Crystal, Symmetry, Case, Functional, Remark, Result, measured
InAl3O6, No. 146, -1.5% biaxial strain parallel to (10-10), DFT-PBE, -, lattice parameter c 13.26 angstrom; theoretical density 5.076 g/cc; mean nearest-neighbour distance 1.896 angstrom; minimum distance from Al to its nearest neighbors 1.858 angstrom; longest Al–X distance (X = first-shell neighbor) 2.034 angstrom; out-of-plane strain normal to (10-10) 1.038 %, -
CdMnTi2O6, No. 148, "ordering with R-3 symmetry, 0% of pairs unlike", PBE+rVV10L+U, not the ground state; doubtful: it includes the strain energy of another functional's geometry, ΔE vs. R3 order 0.681 meV atom⁻¹, -
zinc blende InP, -, -, DFT-PBE, -, volume per atom 26.3 Å³ per atom, volume = 25.03 Å³/atom (diffraction)
GeSi3, No. 26, -, hybrid DFT (HSE06), -, calculated band gap E_g 0.83 eV, -
La2O3, No. 164, +2.4% biaxial strain parallel to (10-10), DFT-PBE, -, volume per atom 17.1 Å³ per atom, unstrained La2O3 (Ia-3): volume = 18.62 Å³/atom (diffraction)
Sr2OTe, No. 166, -, DFT (LDA), -, reciprocal of the direction-averaged inverse hole effective mass 0.365 m_e, -
Ta4AlGeC2, No. 187, -, PET-OMat-S (machine-learned potential), -, ΔE_f -0.54 eV per atom, -
SiIn, No. 119, -, PET-OMAD-S (machine-learned potential), -, ΔE_f 0.36 eV per atom, -
Cu2CoSnSe4, No. 5, +3% biaxial strain parallel to (001), DFT (r2SCAN), doubtful: the gap is so narrow that the bands may be crossed or inverted, calculated band gap E_g 0.11 eV, -
Cs4PF, No. 31, +4.5% biaxial strain parallel to (001), optB88-vdW, doubtful: it relaxed to a cell whose proportions differ from the given one's by over 8%, volume per atom 37.9 Å³ per atom, -
MnFe2Al, No. 166, +2% biaxial strain parallel to (11-20), DFT (LDA), doubtful, magnetic moment per atom 0.00 μ_B/atom, unstrained MnFe2Al (Fm-3m): saturation moment per atom = 0.295 μB (spontaneous magnetisation)
CsAu3O2, No. 164, -, DFT-PBEsol, -, B_0 12 GPa, -
spinel Y2CdS4, Fd-3m, at 0.5 GPa, DFT-PBEsol, -, electron effective mass m* 0.22 m_e, -
K2CaSiO4, No. 121, -, DFT-PBEsol, -, reciprocal of the direction-averaged inverse hole effective mass 2.533 m_e, -
InCrO3, No. 161, -, DFT-PBE, -, electron effective mass m* 0.38 m_e, -
CoIrSi4, No. 123, at the lattice parameters of CoNiSi4, LAK, -, N(E) within ~0.2 eV of E_F 0.269 states/eV per atom, -
Mo3VS8, No. 44, uniaxially strained by +1.5% along [001], r²SCAN+rVV10, -, N(E) within ~0.4 eV of E_F 0.228 states/eV per atom, -
In3GaSb4, P-43m, -, PET-OMAD-S (machine-learned potential), -, estimated Vickers hardness (empirical correlation) 3.219 GPa; v_L (polycrystal) 3.532 km/s; transverse wave speed c_T in a polycrystalline solid 1.939 km/s; Debye temperature from elastic wave velocities 200.7 K, -
Ba2CaTi3O9, No. 123, +1.5% biaxial strain parallel to (001), vdW-DF-C09, -, calculated min. direct gap 1.968 eV, -
NbW, No. 166, -, DFT (LDA), -, N(E) within ~0.2 eV of E_F 1.109 states/eV per atom; ΔE (vs. Cmmm phase) 504.4 meV atom⁻¹, -
MgCd2ZnSe4, No. 156, -, DFT-PBEsol, -, theoretical density 4.982 g/cc; mean nearest-neighbour distance 2.543 angstrom; lattice parameter a 4.195 angstrom; lattice parameter c 13.79 angstrom; mean distance between the selenium site and the 4 closest atoms 2.576 angstrom, -
VHfCN, No. 123, -, RPBE, doubtful, ΔE_f -0.92 eV per atom, -
Ti3SiO8, No. 65, -, DFT-PBE, -, calculated band gap E_g 1.62 eV, -
PbCdSe2, No. 160, -, rev-vdW-DF2, -, ΔE_f -0.47 eV per atom, -